First-principles data

Compound; Symmetry; Case; Theory; Remark; Average volume per atom [Å³ per atom]; experimental value
LaCo4B; P6/mmm; spins ferromagnetic; DFT (PBEsol); -; 12.4; -
stannite Cu2HgSiTe4; I-42m; [100] axis strained uniaxially by +1%; DFT (PBEsol); -; 27.4; -
Mn4Pt3; R3; at 5 gigapascals; HSE06 hybrid DFT; "not the ground state; doubtful"; 15.4; -
NbMoCr3C2; Cm; -1% uniaxial strain along [001]; HSE06 hybrid DFT; -; 10.5; -
Br2Cl2K2Zn; I4/mmm; -; PET-OMat-S (machine-learned potential); -; 29.8; -
Ge5Ni4V2; Ibam; [100] axis strained uniaxially by -1%; DFT (PBEsol); -; 13.3; -
Al2Au5; C2/c; -; r2SCAN meta-GGA; -; 16.9; -
TiNi6Si; P4/mmm; -; DFT (PBEsol); -; 10.8; -
Ga2GeN; P63/mmc; -; r2SCAN meta-GGA; -; 13.9; -
Ca2Rh; Fm-3m; -; DFT (PBEsol); -; 26.4; -
Co3Ir3Mo2; Pm; [100] axis strained uniaxially by +0.5%; DFT (PBEsol); -; 12.8; -
AlCu5; P2/m; -; DFT (PBEsol); -; 11.8; -
Hf6Sb2V; P-62m; at 1.5 gigapascals; MACE-MPA-0 (machine-learned potential); -; 20.9; -
Ca4VBi5O13; Pm; -; PBE+U; -; 16.0; -
C4H12Sb10S8; P-1; at 2 gigapascals; HSE06+D3; doubtful: the cell isn't fully relaxed; 18.5; -
CaGeIn2; Fm-3m; -; r2SCAN meta-GGA; -; 25.4; -
CoNb2Ru7; P3m1; -; HSEsol; doubtful; 13.8; -
LiNbO3-type LiO3Ta; -; -; DFT (PBEsol); -; 10.5; volume 10.56 Å³/atom (diffraction)
B2Ga2Ru3; Cmmm; [001] axis strained uniaxially by +2.4%; DFT (PBEsol); -; 11.3; -
isoferroplatinum (FePt3); -; at 5 gigapascals; MACE-MPA-0 (machine-learned potential); not the ground state; 14.7; FePt3 (Pm-3m) at ambient pressure: volume 14.42 Å³/atom (diffraction)
delafossite CuO2Sc; R-3m; +4.5% biaxial strain parallel to (0001); HSE06 hybrid DFT; -; 13.7; unstrained CuO2Sc (R-3m): volume 12.75 Å³/atom (diffraction)
C5H14ClN3; P21/c; at 6 gigapascals; rVV10; -; 6.9; C5H14ClN3 (P21/c) at ambient pressure: volume 8.96 Å³/atom (143 K, diffraction)
Bi4O8PbSr; Cm; -; HSE06+D3; -; 18.5; -
FePt2Ga; I4/mmm; -1% uniaxial strain along [001]; DFT (PBEsol); -; 13.9; -